Zn2Be2Ir4Ca (space group I4/mmm, tetragonal) was studied in r2SCAN meta-GGA, where its formation energy equals -0.31 eV/atom. K4BeMnS4 (space group P42/mmc) was studied in r2SCAN meta-GGA, where its volume equals 25.2 Å³/atom. Within r2SCAN meta-GGA, NbSmKRbO5 (space group P4/nmm, tetragonal) (remark: 4f moments left out) is found to have a net magnetic moment of 0.00 μB/atom. NiFeP (space group P2_1/m, monoclinic) was studied in r2SCAN meta-GGA, where its computed band gap equals 0.00 eV. MnK2P2O7 (space group Pmmn, orthorhombic) was studied in r2SCAN+U, where its density equals 2.20 g/cm³ and its energy above competing phases equals 75 meV/atom. Within HSE06 hybrid DFT, KSnF5 (space group P4/mmm) is found to have a computed band gap of 6.75 eV. Within r2SCAN meta-GGA, AlYCa2O5 (space group Ima2, orthorhombic) is found to have a volume of 12.0 Å³/atom. K2Fe(SO4)F2 (space group P-1) was studied in r2SCAN+U, where its density equals 2.76 g/cm³ and its energy above competing phases equals 44 meV/atom. Within HSE06 hybrid DFT, NbBe3N3 (space group P6_3/mmc, hexagonal) is found to have a computed least direct gap of 2.20 eV. MgZn2P2 (space group P-3m1) was studied in LAK, where its density equals 4.07 g/cm³ and its energy above competing phases equals 24 meV/atom. Within r2SCAN meta-GGA, Mn10K3Ge2As5 (space group P4mm, tetragonal) is found to have a formation energy of -0.46 eV/atom. Within r2SCAN meta-GGA, L12 AlCu3 is found to have a formation energy of -0.19 eV/atom. In experiments on AlCu3 (phase not stated), the formation enthalpy is -16.8 kcal/mol (298 K). ZrPtSi (space group Pnma) was studied in the RPA on formation and cohesion (on PBEsol's orbitals) (remark: from hcp Zr), where its formation energy by the RPA equals -1.20 eV per atom. Within HSE06 hybrid DFT, TaLiN2 (space group R-3m, rhombohedral) is found to have a computed least direct gap of 2.97 eV. BaGaGeH (space group P3m1) was studied in DFT (PBE), where its density equals 5.37 g/cm³, its energy above competing phases equals -23 meV/atom and its cohesive energy equals 3.14 eV/atom. BiAu2Cs (space group P4/nmm, tetragonal) was studied in r2SCAN+rVV10, where its formation energy equals -0.20 eV/atom. GaBe2BS5 (space group P1, triclinic) was studied in a learned potential, on a structure that the potential relaxed and DFT didn't, where its volume by a learned potential, on a structure that it relaxed and DFT didn't equals 15.93 Å³ per atom, its formation energy by a learned potential, on a structure that it relaxed and DFT didn't equals -0.940 eV per atom and its energy above rivals by a learned potential, on a structure that it relaxed and DFT didn't equals 37 meV per atom. Within r2SCAN meta-GGA, Os7Lu6Ge5 (space group P-62m, hexagonal) is found to have a largest atomic moment of 0.23 μB, a magnetisation of 0.02 T, a size of the spin polarisation at Fermi level of 6 % and a lead of parallel spins over the best other order of 10 meV per magnetic atom. Within DFT (PBE), TcMoUSb (space group F-43m, cubic) is found to have a largest atomic moment of 1.20 μB, a magnetisation of 0.00 T, a size of the spin polarisation at Fermi level of 0.0 % and a lead of parallel spins over the best other order of -23 meV per magnetic atom. Within DFT (PBEsol), HgPb2F6 (space group P31c, trigonal) is found to have a volume of 15.0 Å³/atom. TlSe-type thallium indium selenide was studied in DFT (PBE), where its volume equals 29.8 Å³/atom. Measurements on it find a volume of 27.90 Å³/atom (diffraction). KIOF4 (space group P2_1/m, monoclinic) was studied in r2SCAN meta-GGA, where its density equals 3.08 g/cm³, its energy above competing phases equals -45 meV/atom and its cohesive energy equals 3.08 eV/atom. Zn2CuCa2P3 (space group P6_3/mmc, hexagonal) was studied in HSE06 hybrid DFT, where its computed least direct gap equals 1.30 eV. Within r2SCAN meta-GGA, Sc3TiAs2S2 (space group P4/mmm) is found to have a largest atomic moment of 0.98 μB, a magnetisation of 0.00 T, a size of the spin polarisation at Fermi level of 0.0 % and a lead of parallel spins over the best other order of -48 meV per magnetic atom. GaHg2AgTe4 (space group P-4m2, tetragonal) was studied in r2SCAN meta-GGA, where its computed band gap equals 0.00 eV. Within HSE06 hybrid DFT, AuAg3O2 (space group C2/m, monoclinic) is found to have a computed least direct gap of 1.63 eV. Within r2SCAN meta-GGA, Pt2NiY (space group P6_3/mmc, hexagonal) is found to have a net magnetic moment of 0.24 μB/atom. Within r2SCAN meta-GGA, NiCaO3 (space group Pnma, orthorhombic) is found to have a density of 4.85 g/cm³ and a cohesive energy of 4.88 eV/atom. Within r2SCAN meta-GGA, AuRuC3N3 (space group C2/m, monoclinic) is found to have a volume of 15.1 Å³/atom. Sn3Pt3Ti2 (space group P6_3/mcm, hexagonal) (ISPIN = 1) was studied in r2SCAN meta-GGA, where its volume equals 19.0 Å³/atom. Within r2SCAN meta-GGA, PdZnF4 (space group I4_1md, tetragonal) is found to have a volume of 12.8 Å³/atom. tetragonal VPbO3 was studied in r2SCAN+U+rVV10, where its net magnetic moment equals 0.00 μB/atom.